Calculated properties

| formula | space group | case | theory | calculated band gap [eV] | observed |
|---|---|---|---|---|---|
| Ti3HfO8 | C222, orthorhombic | (100) plane strained biaxially by -3% | GFN1-xTB (tight binding) | 1.52 | - |
| HgMg2SeTe2 | P3m1 | +2.4% biaxial strain in the (0001) plane | DFT (r2SCAN) | 0.89 | - |
| AlGa3PAs3 | Cm, monoclinic | (010) plane strained biaxially by +1.6% | DFT (r2SCAN) | 1.17 | - |
| rutile (titanium dioxide) | - | (001) plane strained biaxially by -0.75% | GFN1-xTB (tight binding) | 1.47 | unstrained TiO2 (rutile, P42/mnm): band gap = 3.05 eV (crystalline) |
| wurtzite zinc oxide | - | - | GW (G₀W₀@LDA) | 2.43 | band gap = 3.37 eV (300 K) |
| sodium niobate | Amm2, orthorhombic | - | PBE0 | 4.16 | NaNbO3 (Pbcm): band gap = 3.78 eV (295 K, spectroscopic ellipsometry) |
| Hf3NiSi4 | Pm | - | PW91+SOC | 0.00 | - |
| RbClF2 | R-3m | - | GW (G₀W₀@PBE) | 7.28 | - |
| tungsten disulfide | - | free-standing 2D crystal, in the WSe2 lattice | PBE0@PBE | 1.96 | - |
| AlIn2PAs2 | Imm2, orthorhombic | - | DFT-PBE | 0.35 | - |
| Sn2HfS5Se | - | free-standing 2D crystal | HSE06@PBE | 1.54 | - |
| rock-salt thallium(I) bromide | Fm-3m, cubic | - | GW (G₀W₀@PBE) | 3.58 | TlBr (CsCl type, Pm-3m): band gap = 2.68 eV |
| Sn3Ge2Si | Cm, monoclinic | uniaxial strain ∥ [100]: -3.6%, transverse dimensions constant | DFT-PBEsol | 0.00 | - |
| Se3Cl2 | P21/c, monoclinic | uniaxial strain ∥ [100]: +2.4%, transverse dimensions constant | r2SCAN+D3(BJ) | 1.84 | - |
| AlGaSb2 | Cm, monoclinic | +2.4% uniaxial deformation along [100] | HSE06@PBE | 1.12 | - |
| wurtzite gallium antimonide | - | (10-10) plane strained biaxially by -2% | DFT-PBEsol | 0.00 | GaSb (P63mc): band gap = 0.84 eV (nanostructure, monochromated valence EELS onset) |